Simulation summary

We ran bond-order (force field) on cubic zinc telluride (+1% biaxial strain in the (001) plane) (remark: without LO-TO splitting) and found that its highest zone-center phonon is 240 cm-1. Experiment gives unstrained ZnTe (F-43m) a highest zone-centre phonon of 176.8 cm⁻¹ (inelastic neutron scattering at room temperature).
We ran DFT-PBE on SrC2-II [C2/c] (-2% uniaxial strain along [001]) (remark: without LO-TO splitting) and found that its highest zone-center phonon is 1867 cm-1. In the lab, unstrained SrC2 (I4/mmm) shows a highest zone-centre phonon of 1850 cm⁻¹ (powder).
When Lu2SiGe [Pmn2_1] is calculated with SevenNet-l3i5 (machine-learned potential) (remark: without LO-TO splitting), the highest zone-center phonon is 268 cm-1.
When ZnHgS2 [P-4m2] is calculated with Stillinger-Weber (force field) (remark: without LO-TO splitting), the highest zone-center phonon is 442 cm-1.
When zinc-blende indium antimonide [F-43m] is calculated with DFT-PBE (remark: without LO-TO splitting), the highest zone-center phonon is 165 cm-1. As measured, it has a highest zone-centre phonon of 179.6 cm⁻¹ (zincblende, 300 K, polarized micro-Raman).
When δ′-NbN [P63/mmc] (-1% biaxial strain in the (0001) plane) is calculated with DFT-PBE (remark: without LO-TO splitting), the highest zone-center phonon is 642 cm-1.
When InGaPSb [P3m1] is calculated with DFT-PBE (remark: without LO-TO splitting), the highest zone-center phonon is 312 cm-1.
We ran PET-OMAD-S (machine-learned potential) on tantalum tetratelluride [P4/mcc] (remark: without LO-TO splitting) and found that its highest zone-center phonon is 180 cm-1.